Crystal; Symmetry; System; Functional; Remark; Result; measured
MnAsSe4; C2/m; sheet, 1 layer; rVV10; -; formation energy from the elements -0.12 eV/atom; -
cubic VRhSb; #216; neutral vanadium vacancy (Vac_V), vs. pure elements, 24 atoms/cell; AM05; doubtful: it includes the strain energy of another functional's geometry; E_f -0.16 eV; -
rhombohedral Ba2BiTaO6; -; substitutional Nb impurity at the Bi site (Nb_Bi), 1 in every 4 substituted; DD-RSH-CAM; doubtful; theoretical width of the largest electronic gap close to EF 2.201 eV; Ba2BiTaO6 (R-3): band gap = 3.2 eV (film, 40 nm, optical absorption)
HfNbV2C4; R3m; Mn substituting for V (site 1 of 4), 25% Mn; r²SCAN+rVV10; doubtful; net spin magnetization integrated over the cell 2.055 Bohr magnetons; -
Mg8RhAu3; C2/m; -; PBEsol; -; volume 17.9 Å^3/atom; -
rhombohedral ScSnO2; #166; neutral Sn vacancy (V_Sn), periodic cell with 28 atoms; r²SCAN; -; "average outward relaxation of the first-neighbor shell around the defect 0.100 Å; maximum host-atom displacement 0.204 Å"; -
trigonal InGeGaTe3; #156; neutral Te vacancy (V_Te) (next to 3 Ga and 3 Ge), vs. pure elements, 24 atoms/cell; PBEsol; -; E_f 1.72 eV; -
LaAgO; P4/nmm; Au substituting for Ag, 1 in 8; HSE06; doubtful: it includes the strain energy of another functional's geometry; ΔE_sub -0.70 eV; -
Ta2W3Mo4; P-3m1; (11-20) surface, 6.7 Å film; r²SCAN+SOC; doubtful: it includes the strain energy of another functional's geometry; E_surf 3.32 J m⁻²; -
orthorhombic VGaO3(110) surface; #63; film 9.0 angstroms in thickness; BEEF-vdW; not the ground state; E_vac − E_VBM 4.96 eV; -
cubic La3Sb; #221; -; HSE06; doubtful: it includes the strain energy of another functional's geometry; formation energy from the elements -0.70 eV/atom; -
RhPt; -; film with its surfaces parallel to the (10-11) planes, slab thickness ca. 9 Å, Miller indices {533} in the underlying cubic lattice, Co substitution at the outermost Pt positions; PBEsol; -; "D(E) averaged from about 0.2 eV below to about 0.2 eV above EF 1.680 states/eV per atom; spin polarisation of the electronic states near the Fermi level -0.84 %; highest spin moment of any atom 2.006 Bohr magnetons"; -
tetragonal EuBi2O4Br; #123; -; HSE06; -; "D(E) averaged from about 0.4 eV below to about 0.4 eV above EF 0.000 states/eV per atom; highest spin moment of any atom 5.989 Bohr magnetons"; -
monoclinic Co5NiAg2; #8; substitutional Au impurity at the Ag site (Au_Ag) (next to 2 Ag and 11 Co), 1 in every 6 substituted; r²SCAN; doubtful: it includes the strain energy of another functional's geometry; ΔE_sub -0.53 eV; -
trigonal YAuSi; #157; neutral Y vacancy (V_Y), vs. pure elements, 27 atoms/cell; PET-OMAD-S (machine-learned potential); -; E_f 3.57 eV; -
orthorhombic Ca3Al2Si2(010) surface; #71; film 11.1 angstroms in thickness; r²SCAN; -; work function Φ 3.48 eV; -
orthorhombic Ag5Sn(100) surface; #65; film 8.4 angstroms in thickness; HSE06; -; D(E) averaged from about 0.2 eV below to about 0.2 eV above EF 0.178 states/eV per atom; -
Nb3Au2; I4/mmm; (110) surface, 9.5 Å film; HSE06; -; work function Φ 4.66 eV; -
tetragonal Nb8N; #136; substitutional S impurity at the N site (S_N), 1 in every 4 substituted; LDA (VWN); -; D(E) averaged from about 0.4 eV below to about 0.4 eV above EF 0.874 states/eV per atom; -
tetragonal PbSn4S5(100) surface; #79; film 9.1 angstroms in thickness; HISS; -; E_vac − E_VBM 5.16 eV; -
orthorhombic ZrSnS2Se2; #31; atomically thin sheet, N = 2 layers; r²SCAN+D3(BJ); -; E_vac − E_VBM 6.51 eV; -
B6C; R-3m; Ga substituting for C, 12.5% Ga; MS-B86bl; -; D(E) averaged from about 0.4 eV below to about 0.4 eV above EF 0.067 states/eV per atom; -
trigonal SrFeO6I; #149; -; r²SCAN; not the ground state; highest spin moment of any atom 4.056 Bohr magnetons; -
orthorhombic Y2CuO4; #64; substitutional Lu impurity at the Y site (Lu_Y), 1 in every 8 substituted; HSE06; -; D(E) averaged from about 0.4 eV below to about 0.4 eV above EF 0.107 states/eV per atom; -
orthorhombic Ru2Si; #62; substitutional Ni impurity at the Si site (Ni_Si), 1 in every 8 substituted; HSE06; -; D(E) averaged from about 0.4 eV below to about 0.4 eV above EF 0.549 states/eV per atom; -
hexagonal Ca3Sn; #194; -; PBEsol; -; D(E) averaged from about 0.4 eV below to about 0.4 eV above EF 0.439 states/eV per atom; -
tetragonal LaNiO2; #123; -; PBEsol; -; "D(E) averaged from about 0.4 eV below to about 0.4 eV above EF 0.237 states/eV per atom; highest spin moment of any atom 0.588 Bohr magnetons"; -
TaCr2; Fd-3m; Mn substituting for Ta, 1 in 8; MS-B86bl; -; ΔE_sub 0.70 eV; -
orthorhombic Ba2CdBi2(100) surface; #36; film 5.0 angstroms in thickness; HSEsol; -; theoretical direct band gap 1.353 eV; -
ferropseudobrookite (FeTi2O5); -; neutral native O interstitial (O_i), periodic cell with 48 atoms; r²SCAN; -; "net spin magnetization integrated over the cell 26 Bohr magnetons; highest spin moment of any atom 3.792 Bohr magnetons"; -
InGa4PAs4; Imm2; (010) surface, 8.1 Å film; PBEsol; -; conduction band minimum below the vacuum level 4.07 eV; -
PtIn2; Fm-3m; -; PBEsol+SOC; -; D(E) averaged from about 0.4 eV below to about 0.4 eV above EF 0.395 states/eV per atom; -